DFT results

[DFT (LDA)] orthorhombic ordered CsPbICl₁.₅Br₀.₅ (#38), applied [100]–[001] shear of +1.8%: energy relative to the unstrained structure = 0.108 meV/atom, shear stress component = 0.061 GPa
[DFT-PBEsol] arsenopyrite-type iridium dinitride, uniaxial [100] strain of +0.75%: lowest Γ-point phonon frequency excluding acoustic modes (imaginary reported as negative) = 175.4 cm^-1
[MS1] tetragonal BeHg₄Te₅ (#82): V/N = 31.7 Å3/atom
[SevenNet-l3i5+D3(BJ) (machine-learned potential)] monoclinic Rb₂H₂S (#15): G_Hill = 5.25 GPa, VRH Young's modulus = 14.01 GPa, VRH Poisson's ratio = 0.335, speed of sound (longitudinal, polycrystalline) = 2.621 km/s, S-wave velocity of the polycrystalline material = 1.305 km/s, Debye temperature from elastic wave velocities = 155.4 K
[DFT-r2SCAN] tetragonal BaMgTiSe₄ (#125): calculated Eg^dir = 2.385 eV
[HISS] cubic BeGaB (#216): lowest Γ-point phonon frequency excluding acoustic modes (imaginary reported as negative) = 420.1 cm^-1
[rev-vdW-DF2] monoclinic ordered Sr₀.₅Ca₀.₅GeTe₀.₅S₁.₅ (#6) (remark: doubtful): electron band mass = 0.68 m_0
[DFT (LDA)] trigonal ordered Mg₀.₂₅Cd₀.₅Hg₀.₂₅Te (#156): V/N = 32.7 Å3/atom
[DFT-PBEsol] tetragonal ordered MgS₀.₂₅Se₀.₅Te₀.₂₅ (#115), uniaxial [110] strain of -1.6%: V/N = 26.7 Å3/atom
[DFT-r2SCAN] orthorhombic Mg₃SnSe₄ (#65): G_Hill = 37.04 GPa, VRH Young's modulus = 92.80 GPa, VRH Poisson's ratio = 0.253, speed of sound (longitudinal, polycrystalline) = 4.879 km/s, S-wave velocity of the polycrystalline material = 2.806 km/s
[r2SCAN+D3(BJ)] trigonal Sn₂TiS₃Se₃ (#156): ΔEf = -0.79 eV per atom
[MACE-MPA-0 (machine-learned potential)] tetragonal Sr₂Cu₂ZnO₂Se₂ (#139) (remark: without LO-TO splitting): top zone-centre optical mode = 480 cm^-1
[DFT-PBEsol] Sr3GeO5 (P-43m), at 15 GPa: lowest Γ-point phonon frequency excluding acoustic modes (imaginary reported as negative) = 12.78 cm^-1
[DFT-r2SCAN] trigonal ZrNiCuAl (#164): theoretical density = 6.707 g/cm3, mean nearest-neighbour distance = 2.513 Å, lattice parameter along the a axis = 4.141 Å, cell parameter along the c axis = 8.018 Å, ⟨dNN⟩ (Cu site, 11-fold coordination) = 2.678 Å
[DFT-HSE06] tetragonal TiRu₄Zn₂Ge (#123): calculated E_gap = 0.00 eV
[DFT (LDA)] cubic SnCuGe (#216): calculated E_gap = 0.00 eV
[DFT-PBEsol] orthorhombic In₂SbPS₆ (#31) (remark: doubtful): mean clamped-ion dielectric constant = 9.978, static refractive index n(0) averaged over directions = 3.159
[PET-OMAD-S (machine-learned potential)] In4AlP4Sb (Imm2): lowest Γ-point phonon frequency excluding acoustic modes (imaginary reported as negative) = 39.80 cm^-1
[PET-OMat-S (machine-learned potential)] rhombohedral Pd₂PtSe₆ (#148) (remark: doubtful: it includes the strain energy of another functional's geometry): ΔEf = -0.32 eV per atom
[DFT (LDA)] rhombohedral KLi₂P (#166): electron band mass = 0.22 m_0
[DFT (LDA)] K2AgSb (Cmcm), -1.5% uniaxial strain along [100]: energy relative to the unstrained structure = 0.959 meV/atom, uniaxial tensile stress (negative in compression) = -0.646 GPa
[r2SCAN+D3(BJ)] skippenite (Bi₂Se₂Te), applied [11̄00]–[112̄0] shear of +1.2% (remark: without LO-TO splitting): top zone-centre optical mode = 172 cm^-1; vs expt.: unstrained Bi2Se2Te (rhombohedral tetradymite-type, R-3m): highest zone-centre phonon = 159 cm⁻¹ (300 K, polarised micro-Raman)
[DFT (LDA)] cubic Nb₃Ru (#225): DOS within ~0.2 eV of EF = 0.535 states/eV per atom, average Fermi velocity = 5.646 10⁵ m/s
[MACE-MPA-0 (machine-learned potential)] cubic ScHfIrCu (#216): V/N = 17.2 Å3/atom